[DFT (PBEsol)] Ga₅N₂P₃ (Imm2, no. 44), (100)-oriented surface, t_film = 7.1 Å: ionization potential = 5.5 eV
[r²SCAN+rVV10] CrLa₂O₆ (C2/c, no. 15): volume = 14 Å³ per atom [measured: volume = 14.26 Å³/atom (diffraction)]
[DFT (r2SCAN)] Ag₄Al₅ (C2/m, no. 12), Mg_Ag defect (next to 5 Ag and 7 Al), sublattice concentration 1/12: lattice constant a = 9.121 Å, lattice constant b = 2.953 Å, lattice constant c = 11.90 Å, mean distance from the doped site to its 12 nearest neighbours = 2.890 Å, change in volume per atom = 0.602 %
[r²SCAN+D3(BJ)] AgBC₄N₄ (silver tetracyanoborate) (P4̄3m, no. 215), Zn_N defect, sublattice concentration 1/16 (remark: doubtful: it includes the strain energy of another functional's geometry): substitution energy = 4.9 eV
[hybrid DFT (HSE06)] Bi₄O₁₁Ta₂ (P1̄, no. 2), Se_O defect (site 4 of 11), sublattice concentration 1/22: theoretical widest gap near the Fermi level = 3.416 eV, theoretical gap between filled and empty levels = 3.416 eV
[optB86b-vdW+SOC] LaNiO2 (P4/mmm), Ba substituting for La, 1 in 8 (remark: doubtful): net spin moment of the cell = 1.854 μB, largest spin moment on one atom = 0.218 μB
[DFT (PBEsol)] Au₂Rb₂SeTe (Amm2, no. 38), (010)-oriented surface, t_film = 10.5 Å (remark: doubtful: the cells may differ in a second way, such as a distortion that only some of them made, so their differences needn't come from the stated change): electron affinity = 2.6 eV
[SevenNet-0 (machine-learned potential)] NiSb₂Sn (P3m1, no. 156), (112̄0)-oriented surface, t_film = 4.1 Å: surface energy = 0.2 J/m²
[DFT (r2SCAN)] AlF₉V₂ (P3̄m1, no. 164), Co_V defect, sublattice concentration 1/6 (remark: doubtful: the moment doesn't fit the electron count, so bands are partly filled on this k-mesh): theoretical widest gap near the Fermi level = 0.658 eV, theoretical gap between filled and empty levels = 0.000 eV
[DFT (r2SCAN)] Co₅Ga₆ (Immm, no. 71): lattice constant a = 4.016 Å, lattice constant b = 5.578 Å, lattice constant c = 12.04 Å, density = 8.781 g/cm³, mean distance to the nearest neighbour = 2.432 Å, shortest distance between two atoms = 2.420 Å
[DFT (PBEsol)] Fe₃Al (triiron aluminide) (P6₃/mmc, no. 194), (101̄1)-oriented surface, t_film = 9.0 Å: surface energy = 2.7 J/m²
[DFT (PBEsol)] CuNiRu (Imm2, no. 44), (010)-oriented surface, t_film = 5.4 Å: mean distance to the nearest neighbour = 2.494 Å, distance between the film's outermost nuclei = 3.656 Å, shortest distance between two atoms = 2.455 Å
[DFT (r2SCAN)] Sr2CuGe2O7 (P-421m), (100) surface, 12.4 Å film: net moment = 0.1 μB per atom
[WC] Mn₂SiW (Fm3̄m, no. 225), (110)-oriented surface, t_film = 6.1 Å: density of states within about 0.2 eV of the Fermi level = 0.999 states/eV per atom, spin polarisation near the Fermi level = -23.24 %, largest spin moment on one atom = 1.470 μB
[HSEsol] Al₅CoCu₃Ni (P4mm, no. 99): theoretical band gap = 0.0 eV
[hybrid DFT (HSE06)] TiNi4Cu3 (I4/mmm), (100) surface, 7.3 Å film (remark: doubtful: it includes the strain energy of another functional's geometry): surface energy = 1.9 J/m²
[HSE06+D3(BJ)] In7GaSe5S3 (Pm), sheet, 1 layer (remark: doubtful: it includes the strain energy of another functional's geometry): energy of formation = -0.5 eV per atom
[hybrid DFT (HSE06)] AsBaSb (P3m1, no. 156), (112̄0)-oriented surface, t_film = 9.6 Å: density of states within about 0.2 eV of the Fermi level = 0.333 states/eV per atom
[EV93] KNbO₃ (potassium niobium oxide) (Amm2, no. 38): theoretical band gap = 2.4 eV
[DFT (LDA)] Si5C (Cmc21), neutral Si vacancy (site 5 of 5), 60-atom cell, C-rich (remark: doubtful: it includes the strain energy of another functional's geometry): defect formation energy = 1.8 eV
[DFT (PBEsol)] Co2NiAg (P4mm): longitudinal speed of sound in a polycrystal = 5.405 km/s, transverse speed of sound in a polycrystal = 2.787 km/s, elastic Debye temperature = 406.1 K
[hybrid DFT (HSE06)] AlIn₂Sc₅ (I4/mmm, no. 139), (100)-oriented surface, t_film = 6.7 Å: theoretical band gap = 0.0 eV
[optB86b-vdW] orthorhombic AgCNS (Pnnm, no. 58), substitutional vanadium impurity at the Ag site, sublattice concentration 1/8 (remark: doubtful: it includes the strain energy of another functional's geometry): substitution energy = 0.3 eV
[DFT (PBEsol)] Hf6FeSn2 (P-62m): density of states within about 0.4 eV of the Fermi level = 0.883 states/eV per atom